Simulation summary

We ran r2SCAN+U on Co3Mn7O16 (space group Pm) and found that its volume is 10.2 Å³/atom. We ran r2SCAN+rVV10 on Sr3Fe2O4Cl2 (space group I4/mmm) and found that its volume is 16.2 Å³/atom. When Ac2NiCoO6 (space group R-3) is calculated with r2SCAN+U, the volume is 12.0 Å³/atom. When RbLiCd3S4 (space group R3m) is calculated with r²SCAN, the volume is 24.9 Å³/atom. We ran r2SCAN+D4 on (C8H12N2)(Br2) (space group Immm) and found that its volume is 13.4 Å³/atom. We ran r2SCAN+rVV10 on Li3GaP2 (space group P-4m2) and found that its volume is 15.9 Å³/atom. We ran r2SCAN+rVV10 on LaSbAs (space group C2/m) and found that its volume is 27.0 Å³/atom. When Mn5Ge3N8 (space group P1) is calculated with r²SCAN, the volume is 11.7 Å³/atom. Experimentally, CsAuCl3 (Fm-3m) has a volume of 28.61 Å³/atom (diffraction). We ran r2SCAN+rVV10 on CsAuCl3 (space group C2/m) and found that its volume is 30.4 Å³/atom. When NbFeAs (space group F-43m) is calculated with GGA-PBE, the volume is 15.4 Å³/atom. When CoSbF8 (space group P-1) is calculated with r2SCAN+U, the volume is 13.6 Å³/atom. When LiReN2 (space group R-3m) is calculated with r2SCAN+rVV10, the volume is 9.1 Å³/atom. We ran r2SCAN+rVV10 on GdTh2Sb3 (space group P63/mmc) and found that its volume is 31.8 Å³/atom. We ran r2SCAN0 on ordered Cs0.5Rb0.5MgF3 (space group Fm-3m) and found that its volume is 13.9 Å³/atom. When BaZn(CO3)F2 (P63/m) is measured, the volume is 12.56 Å³/atom (diffraction). We ran r2SCAN+rVV10 on BaZn(CO3)F2 (space group P63/m) and found that its volume is 12.2 Å³/atom. We ran HSE on K7As3 (space group P63/mmc) and found that its volume is 35.4 Å³/atom. We ran r2SCAN+rVV10 on Na2PdS2 (space group Cmc21) and found that its volume is 19.6 Å³/atom. As measured, Ba3In2O5Cl2 (I4/mmm) has a volume of 18.64 Å³/atom (diffraction). We ran r2SCANh on Ba3In2O5Cl2 (space group I4/mmm) and found that its volume is 18.8 Å³/atom. When FeZn2 (space group P4/mmm) is calculated with GGA-PBE, the volume is 15.9 Å³/atom. When PaPS (space group I4/mmm) is calculated with r2SCAN+rVV10, the volume is 19.2 Å³/atom. When CuGaGeTe4 (space group I-4) is calculated with r2SCAN+rVV10, the volume is 28.9 Å³/atom. Experiment gives Ca(OH)2 (P-3m1) a volume of 10.96 Å³/atom (diffraction). When portlandite (hydrated lime) is calculated with GGA-PBE, the volume is 11.4 Å³/atom. We ran r²SCAN on AgScSe2 (space group P21/m) and found that its volume is 26.2 Å³/atom. When Ca2PtRhO6 (space group C2/m) is calculated with r²SCAN, the volume is 11.2 Å³/atom.